Simulation summary

At the r2SCAN+rVV10 level, tetragonal Br1 Ca8 Sb5 (I$\bar{4}$, #82) shows a mean Bader basin volume (Ca) of 15.5 Å³, a mean Bader basin volume (Sb) of 50.9 Å³ and a mean Bader basin volume (Br) of 39.4 Å³.

At the r2SCAN meta-GGA level, tetragonal Pd4 Pt2 Sr1 (I4/mmm, #139) shows a shear modulus of 47.8 GPa, a Young's modulus of 130 GPa, a Poisson ratio of 0.36, a density of 12.3 g/cm³, a hydrostatic bulk modulus of 151 GPa and a universal anisotropy index of 0.89.

At the r2SCAN meta-GGA level, orthorhombic Fe1 Sc1 Zr2 (Pnma, #62) shows a mean Bader basin volume (Sc) of 13.2 Å³, a mean Bader basin volume (Zr) of 21.9 Å³ and a mean Bader basin volume (Fe) of 24.8 Å³.

At the r2SCAN meta-GGA level, Li4Si2H (Cmmm) shows a nearest neighbours (Li–H) of 1.87 Å and a nearest neighbours (Si–Si) of 2.39 Å.

At the r2SCAN+U+rVV10 level, NiTeI2 (P21/m) shows a largest spin moment within a sphere of 1.34 μB.

According to r2SCAN meta-GGA, CuTiSnS4 (Imma) has a largest spin moment within a sphere of 0.39 μB and a best other order less best altermagnet of -5.2 meV per magnetic atom.

According to r2SCAN meta-GGA, hexagonal Ag1 Au1 Ca2 P2 (P$\bar{6}$m2, #187) has a states at the Fermi level per eV per atom of its element (Ca 3d) of 0.004, a states at the Fermi level per eV per atom of its element (Ag 4d) of 0.004, a states at the Fermi level per eV per atom of its element (Au 5d) of 0.008 and a states at the Fermi level per eV per atom of its element (P 3p) of 0.020.

According to r2SCAN meta-GGA, pseudowollastonite-type BaGeO$_3$ has an elastic constant (C44) of 39.2 GPa, an elastic constant (C55) of 40.6 GPa, an elastic constant (C66) of 26.7 GPa, an elastic constant (C15) of 1.0 GPa, an elastic constant (C25) of -2.5 GPa and an elastic constant (C35) of 3.1 GPa.

According to r2SCAN meta-GGA, CrVO4-type InPO$_4$ (Cmcm, #63) has a bulk modulus of 101 GPa. When it is measured, the bulk modulus is 97 GPa (powder, synchrotron XRD in a diamond anvil cell).

According to r2SCAN meta-GGA, monoclinic Al1 Ca4 P1 (P2/c, #13) has a bulk modulus of 27 GPa.

According to r2SCAN meta-GGA, orthorhombic Ga1 Ge3 Ni4 (Pmc2$_1$, #26) has a mean Bader basin volume (Ni) of 11.7 Å³, a mean Bader basin volume (Ga) of 13.7 Å³ and a mean Bader basin volume (Ge) of 15.2 Å³.

According to r2SCAN meta-GGA, tetragonal Au2 Mg3 Rh1 (P4/mmm, #123) has an interband ε2 (3 eV) of 7.8 and an interband ε2 (5 eV) of 2.9.

At the r2SCAN meta-GGA level, orthorhombic Ge2 La3 Y1 (Immm, #71) shows a log moment slope with log volume of 1.37 and a hydrostatic bulk modulus of 53.6 GPa.

According to r2SCAN meta-GGA, monoclinic Ge1 Rh2 Sn1 (P2$_1$/c, #14) has a states at the Fermi level per eV per atom of its element (Rh 4d) of 0.43, a states at the Fermi level per eV per atom of its element (Sn 5s) of 0.052, a states at the Fermi level per eV per atom of its element (Sn 5p) of 0.34, a states at the Fermi level per eV per atom of its element (Ge 4s) of 0.051 and a states at the Fermi level per eV per atom of its element (Ge 4p) of 0.32.

According to r2SCAN+rVV10, monoclinic As1 Cl1 S1 (P2$_1$/c, #14) has an energy of formation of -0.49 eV per atom.

According to r2SCAN meta-GGA, tetragonal N4 Sc1 Zr4 (I4/m, #87) has a reflectance (450 nm) of 54 %, a reflectance (550 nm) of 67 %, a reflectance (633 nm) of 65 % and a reflectance (650 nm) of 65 %.

According to r2SCAN+U, orthorhombic Ge1 Mg1 Ni1 O4 (Imma, #74) has a computed least direct gap of 2.56 eV.

According to r2SCAN with spin–orbit coupling, triclinic C$_6$H$_5$AsN$_2$S$_2$ (P$\bar{1}$, #2) has a valence spin splitting of 0.00 meV, a valence spin splitting coefficient α of 0.00 eV Å, a conduction spin splitting of 0.00 meV and a conduction spin splitting coefficient α of 0.00 eV Å.

According to r2SCAN meta-GGA, tetragonal Au1 Pd4 Pt1 (P4/mmm, #123) has a log moment slope with log volume of 1.83 and a hydrostatic bulk modulus of 190 GPa.

At the r2SCAN meta-GGA level, orthorhombic Au1 Co2 Th2 (Cmmm, #65) shows a unscreened plasma energy of free electrons of 4.17 eV, a least unscreened plasma energy over polarisations of 3.12 eV, a lowest plasmon of 13.70 eV, a plasmonic quality −ε1/ε2 at 633 nm of 0.10, a sunlight absorbed by an opaque piece of 39 % and a daylight through a 10 nm film of 18 %.

At the r2SCAN+rVV10 level, trigonal O1 Y1 (P$\bar{3}$m1, #164) shows an electron density of states mass of 2.0 m_e, an effective density of conduction states at 300 K of 7.1e+19 per cm³, a distance to the next conduction band of 0.70 eV, a hole mass of 2.0 m_e, a hole density of states mass of 8.4 m_e and an effective density of valence states at 300 K of 6.1e+20 per cm³.

According to r2SCAN meta-GGA, hexagonal Ca1 Rh6 Sb4 (P$\bar{6}$m2, #187) has a reflectance (450 nm) of 47 %, a reflectance (550 nm) of 52 %, a reflectance (633 nm) of 49 % and a reflectance (650 nm) of 49 %.

At the r2SCAN+rVV10 level, tetragonal S1 Sb4 Y5 (I4/m, #87) (remark: metallic, and in good metals electrons carry most of the heat) shows a bulk over shear modulus of 1.58, a longitudinal sound speed of 4.75 km/s, a transverse sound speed of 2.78 km/s, a mean sound speed of 3.09 km/s, a Debye temperature of 303 K and a minimum lattice thermal conductivity of 0.63 W/(m K).

According to r2SCAN meta-GGA, orthorhombic Ca1 Cu1 Ga2 (Cmcm, #63) has a mean Bader charge (Ca) of 1.36 e, a mean Bader charge (Cu) of -0.63 e and a mean Bader charge (Ga) of -0.37 e.